Formula & Symmetry & System & Method & Remark & Result & lab value \\
\hline
Zr4RuRh & P4/mmm & (110) surface, 6.9 Å film & r2SCAN & - & work function Φ 3.76 eV & - \\
InAl2B2As5 & Cm & Cd substituting for Al (site 2 of 2), 1 in 6 & LDA & doubtful: it includes the strain energy of another functional's geometry & ΔE_sub 1.34 eV & - \\
GeSi₃Sr₂Zn₄ & P4̄m2, #115 & aluminum-for-silicon substitution (4-fold site), 1 out of 12 & r2SCAN & - & ΔE_sub -0.21 eV & - \\
ordered Ga₀.₇₅Al₀.₂₅N & Pmm2, #25 & - & DSH & - & calculated largest gap near EF 4.127 eV; calculated HOMO-LUMO energy gap ΔEHL 4.127 eV & Ga0.75Al0.25N (alloy, amorphous): optical gap 4.1 eV (film, from transmission cutoff near 300 nm, UV-visible transmission) \\
L21 AlPd₂Ti & - & - & r2SCAN & - & DOS within ~0.2 eV of EF 0.796 states/eV per atom; ⟨vF⟩ 3.252 10⁵ m/s & - \\
ordered Mg₀.₂₅Cd₀.₇₅O & Cmmm, #65 & neutral interstitial hydrogen atom, 32-atom cell, chemical potentials of the pure elements & SCAN & doubtful: it includes the strain energy of another functional's geometry & defect formation energy 1.04 eV & - \\
NbPdSi & Pnma, #62 & (010) surface plane, 3.7 Å thick layer & PBEsol & - & calculated band gap Eg 0.00 eV & - \\
AgCu₅Zn₄ & P4/mmm, #123 & (101) surface plane, 8.6 Å thick layer & HSE06 & - & work function Φ 4.03 eV & - \\
columbite O₂Ti & - & rhodium-for-titanium substitution, 1 out of 8 & PBEsol & doubtful & calculated largest gap near EF 1.155 eV & O2Ti (Pbcn): optical gap 3.18 eV (nanostructure, roughly, taken as an indirect gap, at an unstated temperature, by EELS and diffuse reflectance, on a nanocrystalline powder) \\
Bi₂NaNbO₆ & P2₁/c, #14 & - & r2SCAN+D3(BJ)-ATM & - & effective mass of electrons 0.96 m_0 & - \\
CoAg3Cu2 & P3m1 & (11-20) surface, 8.2 Å film & HSE06 & - & total magnetic moment per atom 0.32 μB per atom & - \\
O₁₂Y₆Zr & R3̄, #148 & neutral yttrium monovacancy, 38-atom cell, chemical potentials of the pure elements & PBEsol & - & defect formation energy 12.13 eV & - \\
Al₈CuMoTa & Cm, #8 & neutral copper on the aluminum site (next to 8 Al, 1 Mo and 3 Ta), 33-atom cell, chemical potentials of the pure elements & r2SCAN+SOC & doubtful: it includes the strain energy of another functional's geometry & defect formation energy 0.54 eV & - \\
Al₄TaTi & Cmcm, #63 & (010) surface plane, 18.2 Å thick layer & r2SCAN & - & mean nearest-neighbour distance 2.715 Å; slab thickness between the outermost nuclei 16.45 Å; min. internuclear distance 2.663 Å & - \\
In3SbS6 & P21/m & Pb substituting for Sb, 1 in 4 & r2SCAN+rVV10 & - & calculated largest gap near EF 1.746 eV; calculated HOMO-LUMO energy gap ΔEHL 0.000 eV & - \\
BSi2P & I-42d & (110) surface, 15.8 Å film & vdW-DF3-opt2 & - & work function Φ 4.95 eV & - \\
Hf₃N₅TiZr & R3m, #160 & neutral nitrogen monovacancy (site 2 of 5), 40-atom supercell & PBEsol & - & DOS within ~0.4 eV of EF 0.337 states/eV per atom & - \\
Au₄Ge₃SiY₄ & Cm, #8 & - & r2SCAN & - & bulk modulus B0 98 GPa & - \\
AlPt₅ & P6̄2m, #189 & neutral aluminum monovacancy, 36-atom supercell & r2SCAN+SOC & - & DOS within ~0.4 eV of EF 0.973 states/eV per atom & - \\
FLa₂NSe & C2/m, #12 & - & HISS & - & calculated band gap Eg 3.43 eV & - \\
NbO₂ & P1̄, #2 & - & vdW-DF2 & doubtful: it includes the strain energy of another functional's geometry & E_form -2.83 eV/atom & NbO2 (I41/a): formation enthalpy -796.2 kJ/mol (298 K) \\
HfSe₆Sn₂ & - & freestanding sheet & r2SCAN & - & electron affinity 5.74 eV & - \\
Ge₂W & I4/mmm, #139 & (101) surface plane, 6.1 Å thick layer & TASK & - & calculated band gap Eg 0.00 eV & - \\
AlBN₂ & Pc, #7 & (010) surface plane, 16.9 Å thick layer & r2SCAN & - & electron affinity 1.75 eV & - \\